Simulation summary

LiBO2 (I-42d) was studied in PBEsol0, where its calculated max. energy gap near E_F equals 9.794 eV and its calculated E_LUMO − E_HOMO equals 9.794 eV. In the lab, LiBO2 (P21/c) shows an optical gap of 7.56 eV (vacuum-UV transmission cutoff).
Within DFT-r2SCAN, WSiC2 (P63mc, No. 186) is found to have a near-Fermi-level density of states (DOS, window half-width ≈ 0.4 eV) of 0.358 states/eV per atom.
A 2D sheet of α-GeS (N = 2 layers) was studied in vdW-DF-cx, where its CBM depth below vacuum equals 3.58 eV. Experiment gives GeS (Pnma) an electron affinity of 4.11 eV (photoemission ionisation energy minus band gap).
V_Pd× in PdCoTe4 (P2/m, No. 10) (periodic cell with 24 atoms) was studied in DFT-PBEsol, where its near-Fermi-level density of states (DOS, window half-width ≈ 0.4 eV) equals 0.533 states/eV per atom.
A neutral Zn-on-In antisite (site 1 of 2) in ZnIn2Se4 (I-4) (35-atom cell) was studied in DFT-PBEsol, where its mean radial displacement of the defect's first coordination shell (positive outward) equals -0.142 Å and its maximum change in position of a host atom equals 0.145 Å.
A 2D sheet of MoWTe4 (Pmma, No. 51) (1-layer slab) was studied in vdW-DF2, where its electron band mass equals 0.49 m0.
V_O× (next to 1 Cd and 3 Mg) in ZnCdMgO3 (P3m1, No. 156) (vs. pure elements, 24 atoms/cell) was studied in rSCAN (remark: doubtful: it includes the strain energy of another functional's geometry), where its defect formation energy equals 5.01 eV.
A sheet of Cd2SbPS6 (Cm) (1 layer) was studied in PBE+D3(BJ), where its cleavage energy equals 0.32 J m⁻².
The (11-20) surface of TaMoCN (P3m1) (8.7 Å film) was studied in DFT-PBEsol, where its nearest-neighbor distance averaged over all atoms equals 2.095 Å, its film thickness (nucleus to nucleus) equals 7.094 Å and its shortest interatomic distance equals 2.028 Å.
β-CrCsCl3 was studied in vdW-DF (remark: not the ground state), where its magnetic moment equals 0.80 μB/atom.
V_O× (next to 2 Al and 1 Ga) in Al2GaInO6 (Cm, No. 8) (vs. pure elements, 30 atoms/cell) was studied in WC (remark: doubtful: it includes the strain energy of another functional's geometry), where its defect formation energy equals 4.55 eV.
Sb_Ta in WTaS3Te (P3m1, No. 156) (1/4 substitution) was studied in r²SCAN+D3(BJ), where its unit-cell parameter a equals 3.390 Å, its c-axis lattice parameter equals 12.63 Å, its average distance from the impurity site to the 6 nearest atoms equals 2.628 Å and its relative variation of the volume per atom equals 3.236 %.